At the DFT-PBE level, LiNiO2 (lithium nickel dioxide) (space group C2/m, no. 12) (remark: doubtful) shows a density of states within about 0.2 eV of the Fermi level of 0.209 states/eV per atom and a spin polarisation near the Fermi level of 99.45 %.
At the DFT-PBEsol level, zirconium telluride (Zr2Te3) (space group R-3, no. 148) shows a density of states within about 0.2 eV of the Fermi level of 0.472 states/eV per atom.
At the DFT (r2SCAN) level, Hf3P2S3 (space group P-62m) shows a density of states within about 0.2 eV of the Fermi level of 0.127 states/eV per atom.
According to DFT (LDA), WMo2 intermetallic (space group Fmmm, no. 69) (+2% uniaxial deformation along [001]) has a density of states within about 0.2 eV of the Fermi level of 0.552 states/eV per atom and a mean Fermi velocity of 7.772 10⁵ m/s.
At the PW91 level, Fe3Sn intermetallic (space group Fm-3m, no. 225) shows a density of states within about 0.2 eV of the Fermi level of 0.855 states/eV per atom, a mean Fermi velocity of 3.322 10⁵ m/s, a spin polarisation near the Fermi level of -35.39 % and a largest spin moment on one atom of 2.590 μB. Measurements on Fe3Sn (P63/mmc) find an ordered moment of 2.2 μB (for Fe, saturation magnetisation).
According to DFT (LDA), NbSi2CGe2 (space group P3m1) has a density of states within about 0.2 eV of the Fermi level of 0.416 states/eV per atom.
According to DFT-PBEsol, lithium lanthanum cadmium arsenide (LiLaCdAs2) (space group Pmmm, no. 47) (external pressure of 5 GPa) (remark: doubtful) has a density of states within about 0.2 eV of the Fermi level of 0.319 states/eV per atom.
According to PBE+D3, a 2D sheet of InAsS4 (+4% in-plane biaxial strain) (remark: doubtful: the average over energy may be far from the value at the Fermi level itself, and can even change the other way) has a density of states within about 0.2 eV of the Fermi level of 0.417 states/eV per atom.
At the DFT (r2SCAN) level, S (elemental sulfur) (space group Pbam, no. 55) shows a density of states within about 0.2 eV of the Fermi level of 0.419 states/eV per atom and a mean Fermi velocity of 8.987 10⁵ m/s.
At the optB88-vdW level, magnesium vanadium nitride (Mg4VN4) (space group P-43m, no. 215) ((110) in-plane biaxial strain of -2.4%) shows a density of states within about 0.2 eV of the Fermi level of 0.311 states/eV per atom, a spin polarisation near the Fermi level of 99.85 % and a largest spin moment on one atom of 0.969 μB.
At the DFT-PBEsol level, Ga3PAsSb (space group P3m1, no. 156) ((0001) in-plane biaxial strain of +0.75%) shows a density of states within about 0.2 eV of the Fermi level of 0.033 states/eV per atom, an energy relative to the unstrained cell of 1.051 meV/atom and a mean in-plane stress, positive in tension of 1.062 GPa.
According to DFT-PBE, ZrAl3 (zirconium trialuminide) (space group Pm-3m, no. 221) (in the unit cell of RhAl3) has a density of states within about 0.2 eV of the Fermi level of 0.384 states/eV per atom, a mean Fermi velocity of 7.953 10⁵ m/s, a Drude plasma energy (mean over directions) of 7.119 eV and a resistivity times mean free path, ρλ (mean over directions) of 9.009 10⁻¹⁶ Ω m².